Simulation summary

Calculations on Li17Th2Bi5Te5 in P3m1 with r²SCAN+rVV10 yield a calculated electronic band gap of 0.73 eV.

With r²SCAN+rVV10, we obtain for the lithium strontium gold oxide LiSr₁₀Au₃O₁₅ in No. 8 a G of 49 GPa and a Young's modulus of 124 GPa.

Calculations on InP₂O₂N₃ in No. 14 with r2SCAN meta-GGA yield a formation energy from the elements of -1.14 eV atom⁻¹.

With r²SCAN+rVV10, we obtain for BiAs3O6 in P-1 a formation energy from the elements of -1.34 eV atom⁻¹.

With r²SCAN+rVV10, we obtain for ordered ZrSe₁.₇₅S₀.₂₅ in No. 156 a bulk elastic modulus of 34 GPa.

With r2SCAN meta-GGA, we obtain for the (301) surface of Fe-Ni-Al compound Fe₃NiAl₄ in No. 123 an E_vac − EF of 4.44 eV.

With r²SCANh, we obtain for the molybdenum telluride MoTe in No. 198 a total magnetic moment per atom of 0.00 μ_B/atom.

With r2SCAN meta-GGA, we obtain for the Ca-Ni compound Ca₂Ni₃ in No. 166 a bulk elastic modulus of 43 GPa.

Calculations on phosphorus substituting for sulfur (PS) in zinc beryllium sulfide ZnBeS₂ in No. 26 with the study of a defect (r²SCAN+rVV10, against HSE06's band edges, with one trapped carrier's self-interaction removed) yield an E_f(defect) at EF = (EV + EC)/2 for the most favorable chemical potentials of 0.54 eV.

With r2SCAN meta-GGA, we obtain for CsCl-type RhAl an atomic volume of 13.2 A^3/atom.

Calculations on the calcium palladium zinc silicide CaPdZnSi₂ in No. 119 with r2SCAN meta-GGA yield a mass per unit volume of 5.14 g/cm3, a formation energy with respect to competing phases of -31 meV atom⁻¹, an energy of cohesion of 4.01 eV atom⁻¹ and a DOS at EF of 0.27 per eV per atom.

With r²SCAN+rVV10, we obtain for the lithium yttrium iron oxide LiY₂FeO₆ in No. 14 a G of 82 GPa and a Young's modulus of 208 GPa.

Calculations on MgIr2Ge in Fm-3m with r2SCAN meta-GGA yield a total magnetic moment per atom of 0.00 μ_B/atom.

With r2SCAN meta-GGA, we obtain for the (100) surface of Zn₂(NH₂)F₃ in No. 31 an ionization potential (IP) of 6.60 eV.

Calculations on the manganese indium gallium oxide MnInGa₂O₆ in No. 2 with HSE06 hybrid DFT yield a formation energy from the elements of -1.85 eV atom⁻¹.

Calculations on the (011) surface of Ni₂₆Pt₅AuGe₂₉Si₂B in No. 6 (slab: large) with RPBE yield an E_ads of H₂O (RPBE) of -0.09 eV, an E_ads of NH₃ (RPBE) of -0.80 eV and an E_ads(H₂O) − E_ads(NH₃) (RPBE) of 0.71 eV.

With r2SCAN meta-GGA, we obtain for the Na-Pd compound NaPd₃ in No. 221 a bulk elastic modulus of 109 GPa.

With r2SCAN meta-GGA, we obtain for the cesium lanthanum tin telluride CsLa₃SnTe₃ in No. 160 a calculated electronic band gap of 0.18 eV.

With r²SCAN+rVV10, we obtain for SnSe2 in P2/m a total magnetic moment per atom of 0.00 μ_B/atom.

Calculations on the strontium indium oxide SrIn₂O₄ in No. 62 with the study of doping limits (r²SCAN, against HSE06's band edges) yield a Fermi-level limit for hole doping, measured upward from the top of the valence band of 0.86 eV and a CBM energy minus n-type Fermi-level pinning energy of -0.51 eV.

With r2SCAN meta-GGA, we obtain for Si₄O₇Te in No. 164 a mass per unit volume of 1.67 g/cm3, a formation energy with respect to competing phases of 68 meV atom⁻¹ and an energy of cohesion of 5.99 eV atom⁻¹.

Calculations on Zn3N2 in Ia-3 with HSE06 hybrid DFT yield an atomic volume of 11.6 A^3/atom.

Calculations on the zinc molybdenum nitride Zn₃MoN₄ in No. 62 with HSE06 hybrid DFT yield an atomic volume of 12.6 A^3/atom. As measured, Zn3MoN4 (Pmn21) has a volume of 12.33 Å³/atom (295 K, diffraction).

With r2SCAN meta-GGA, we obtain for the (10-11) surface of lithium zinc phosphide Li₆Zn₂P in No. 164 (remark: perhaps lowered by a distortion) a surface energy of 0.67 J m-2.

With r2SCAN meta-GGA, we obtain for Sr₂MgAlB₃O₉ in No. 176 a calculated electronic band gap of 5.41 eV.

Calculations on Cu4Sn3As in P3m1 with r²SCAN+rVV10 yield a calculated electronic band gap of 0.00 eV.

With HSE06 hybrid DFT, we obtain for the copper zinc aluminum sulfide CuZn₂AlS₄ in No. 121 a calculated smallest valence-to-conduction band separation at the same k-point of 3.09 eV.

Calculations on the barium strontium tin oxide Ba₃Sr₂Sn₄O₁₃ in No. 123 with HSE06 hybrid DFT yield a calculated electronic band gap of 2.90 eV.

Calculations on the (0001) surface of tantalum nitride Ta₂N₃ in No. 164 with r2SCAN meta-GGA yield a surface energy of 0.07 J m-2.

With r2SCAN meta-GGA, we obtain for Co3Be2Si in P-3m1 a bulk elastic modulus of 238 GPa.

Calculations on SrSmSbS₄ in No. 62 with r²SCAN+rVV10 yield an atomic volume of 24.1 A^3/atom.

With r2SCAN meta-GGA, we obtain for Ta2Co2AlGe in P-4m2 (remark: the magnetic order is undecided) a site magnetic moment (max.) of 0.21 Bohr magnetons, a Js of 0.08 T, an absolute value of the spin polarization at EF of 42 % and a ferromagnetic stabilization energy relative to the lowest competing magnetic order of 1 meV per magnetic atom.